Computed values

Formula, Space group, System, Theory, Remark, Result, experiment
intermetallic Hf2PdAg, Fm-3m, -, LDA, -, cell volume per atom 17.6 Å³ per atom, -
CrCo2In Heusler alloy, -, -, r2SCAN+rVV10, -, net spin moment 0.86 μ_B/atom, saturation moment per atom 0.275 μB (Heusler)
LaZnGe2Si, I4mm, -, HSE06, -, calculated band gap 0.00 eV, -
AgAlGe, F-43m, -, PET-OMAD-S (machine-learned potential), -, single-crystal elastic constant C11 78.00 GPa; single-crystal elastic constant C12 75.99 GPa; single-crystal elastic constant C44 -13.17 GPa, -
Ti3NbNi2, P4/mmm, -, PET-OMat-S (machine-learned potential), -, shear modulus (VRH average) 25.00 GPa; E_VRH 70.83 GPa; single-crystal elastic constant C11 164.7 GPa; single-crystal elastic constant C12 158.5 GPa; single-crystal elastic constant C13 112.0 GPa; single-crystal elastic constant C33 180.9 GPa, -
1T-platinum diselenide, -, uniaxial strain ∥ [11-20]: +1.5%, HSE06+D3(BJ), doubtful: it relaxed to a cell whose proportions differ from the given one's by over 8%; without LO-TO splitting, top zone-centre optical mode 240 1/cm, -
cyclohexasulfur (sulphur), -, -, HISS, -, calculated minimum direct band gap 3.984 eV, -
potassium gallium scandium oxide (K2GaScO4), P2/m, -, r2SCAN+D3(BJ), -, cell volume per atom 12.7 Å³ per atom, -
Li3SbSe3S, Cm, -, PET-OMat-S+D3(BJ) (machine-learned potential), -, shear modulus (VRH average) 11.60 GPa; E_VRH 30.93 GPa; highest zone-center phonon frequency of the computed cell 418.0 1/cm; alloy formation enthalpy from the I-42m parent compounds Li3SbS4 and Li3SbSe4 -0.122 meV per atom; ν (Hill average) 0.333; isotropic aggregate VP 3.546 km s⁻¹, -
osmium palladium phosphide (OsPdP), F-43m, in the unit cell of OsPdAs, r2SCAN, without LO-TO splitting, top zone-centre optical mode 256 1/cm, -
rhombohedral Se, R-3, at 8 GPa, HSE06+D3, -, cell volume per atom 21.2 Å³ per atom, Se (R-3) at ambient pressure: volume 27.51 Å³/atom (diffraction)
barium ruthenium aluminum oxide (Ba2RuAlO6), Fm-3m, -, optB88-vdW, not the ground state, cell volume per atom 12.6 Å³ per atom, -
Y2GeC, R-3m, -, optB86b-vdW, -, mean density of states in a window of roughly ±0.2 eV centred on EF 0.327 states/eV per atom; avg. Fermi velocity vF 5.425 10⁵ m/s, -
KRhS2, P-3m1, -, rSCAN, -, calculated minimum direct band gap 1.467 eV, -
intermetallic NiPd5, Cmmm, -, EAM (force field), without LO-TO splitting, top zone-centre optical mode 223 1/cm, -
rubidium cesium palladium carbide (RbCsPdC2), P3m1, -, TASK, doubtful, reciprocal of the direction-averaged inverse hole effective mass 0.770 mₑ, -